Crystal & Symmetry & System & Method & Remark & Result & measured \\
\hline
tetragonal barium tungstate (001) surface & - & 9.4 Å slab & r2SCAN & - & avg. NN distance r$_{NN}$ 1.947 Å; geometric slab thickness excluding atomic radii 8.135 Å; shortest interatomic distance 1.776 Å & - \\
MoCr4 & I4/m & neutral Mo vacancy, 25-atom cell & r2SCAN & doubtful: the average over energy may be far from the value at the Fermi level itself, and can even change the other way & density of electronic states g(E) within roughly 0.4 eV on either side of the Fermi level 0.746 states/eV per atom & - \\
V$_2$OH$_2$F$_2$ & C2/c & - & PBEsol & - & volume per atom 10.7 Å³ per atom & - \\
Sn2Sb2STe4 & P-3m1 & Se substituting for Te (6-fold site), 1 in 16 & optPBE-vdW & - & substitution energy E$_{sub}$ -0.28 eV & - \\
K$_2$CdSnS$_4$ (100) surface & I$\bar{4}$2m & 15.4 Å slab & HSE06 & - & electron affinity 3.38 eV & - \\
CaLa2ThN4 & I4/mmm & (100) surface, 12.8 Å film & HSE06 & - & calculated minimum vertical band gap 1.675 eV & - \\
Mg$_2$Sn$_3$O$_8$ & C2/m & - & HSE06 & - & formation energy from the elements -2.00 eV atom⁻¹ & - \\
Mg2Mo3O8 & P63mc & Fe substituting for Mg (4-fold site), 1 in 4 & AM05 & - & net spin magnetic moment per cell 4.015 μB & - \\
TaRh$_3$ & - & (0001)-oriented slab, about 11 Å thick, with copper in place of the outermost rhodium & HSE06 & - & calculated VBM–CBM gap 0.00 eV & - \\
La$_2$Ni$_3$IrSn$_4$ & C222 & Ga substituting for Sn (Ga$_\text{Sn}$) (site 2 of 3), 1 out of 12 & HSE06 & - & density of electronic states g(E) within roughly 0.4 eV on either side of the Fermi level 0.504 states/eV per atom & - \\
YNi$_2$CuGa$_4$ (11$\bar{2}$0) surface & R$\bar{3}$m & 6.1 Å slab & LDA & - & workfunction 4.53 eV & - \\
Be3ZnCd2Se3Te3 & P31m & (10-10) surface, 12.2 Å film & PBEsol+D3(BJ) & - & electron affinity 3.71 eV & - \\
Sc3Pt2 & - & (10-10) film, about 12 Å thick & PBEsol & - & density of electronic states g(E) within roughly 0.2 eV on either side of the Fermi level 0.822 states/eV per atom & - \\
SiSTe & P2$_1$/c & - & LDA & - & calculated VBM–CBM gap 1.86 eV & - \\
monoclinic zirconium molybdate & C2/c & W substituting for Mo (W$_\text{Mo}$), 1 out of 8 & r2SCAN & doubtful & substitution energy E$_{sub}$ -0.75 eV & - \\
AlB2-type VB2 & P6/mmm & Cr substituting for V, 1 in 8 & SCAN & doubtful: it includes the strain energy of another functional's geometry & substitution energy E$_{sub}$ 1.34 eV & - \\
La$_4$Ag$_6$CuNi & Fmm2 & - & PBEsol & - & formation energy from the elements -0.23 eV atom⁻¹ & - \\
Mg$_3$Hf$_2$TiN$_6$ (100) surface & C2/m & 13.2 Å slab & TASK & - & electron affinity 1.90 eV & - \\
HfSbTe & C2/m & neutral Te vacancy (V$_\text{Te}$), supercell of 30 atoms & PBEsol & - & density of electronic states g(E) within roughly 0.4 eV on either side of the Fermi level 0.287 states/eV per atom & - \\
Sc$_8$C$_3$O & R$\bar{3}$m & neutral native C interstitial (C$_\text{i}$), supercell of 48 atoms & r2SCAN & - & maximum atomic displacement in the host lattice 0.100 Å & - \\
ZnSnSb$_2$ (zinc tin antimonide) & I$\bar{4}$2d & Ta substituting for Zn (Ta$_\text{Zn}$), 1 out of 8 & AK13 & - & highest spin moment of any atom 1.660 μB & - \\
NbPt$_2$ & Immm & In substituting for Nb (In$_\text{Nb}$), 1 out of 9 & PBEsol & - & substitution energy E$_{sub}$ 1.83 eV & - \\
AgTeF6 & Fm-3m & neutral F vacancy, 32-atom cell & r2SCAN & - & density of electronic states g(E) within roughly 0.4 eV on either side of the Fermi level 0.152 states/eV per atom & - \\
Mg2CdZn2Te5 & I-4m2 & Bi substituting for Mg, 1 in 6 & PBEsol & doubtful: it relaxed to a cell whose proportions differ from the given one's by over 8% & net spin magnetic moment per cell 1 μB; highest spin moment of any atom 0.305 μB & - \\
SrAl & - & (11$\bar{2}$0)-oriented slab, slab thickness of about 9 Å & HSE06 & - & workfunction 3.24 eV & - \\
rutile TiO2 & P42/mnm & - & r2SCAN & - & volume per atom 10.5 Å³ per atom & volume = 10.40 Å³/atom (diffraction) \\
WGe$_2$ (tungsten digermanide) & Fmmm & - & r2SCAN+SOC & - & density of electronic states g(E) within roughly 0.4 eV on either side of the Fermi level 0.232 states/eV per atom & - \\
monoclinic indium gallium aluminum arsenide (InGaAl4As6) & Cm & neutral As vacancy (site 2 of 6), cell size N_atoms = 36 & HSE06 & - & calculated max. energy gap near E$_F$ 0.775 eV; calculated electronic gap between occupied and empty levels 0.000 eV & - \\
H$_2$Cu$_3$O$_2$F$_4$ & P2$_1$/c & S substituting for O (S$_\text{O}$), 1 out of 8 & r2SCAN & not the ground state & substitution energy E$_{sub}$ 2.75 eV & - \\
SrAuAs & I4$_1$md & - & HSE03 & - & calculated VBM–CBM gap 0.00 eV & - \\
RuCo$_2$Ni$_2$ (100) surface & C2/m & 3.6 Å slab & r2SCAN & - & density of electronic states g(E) within roughly 0.2 eV on either side of the Fermi level 1.304 states/eV per atom; degree of spin polarisation around E$_F$ -45.89 %; highest spin moment of any atom 1.941 μB & - \\
HfZr$_2$Ga$_2$ & P4/mbm & Zn substituting for Ga (Zn$_\text{Ga}$), 1 out of 12 & HSE06 & - & substitution energy E$_{sub}$ 1.24 eV & - \\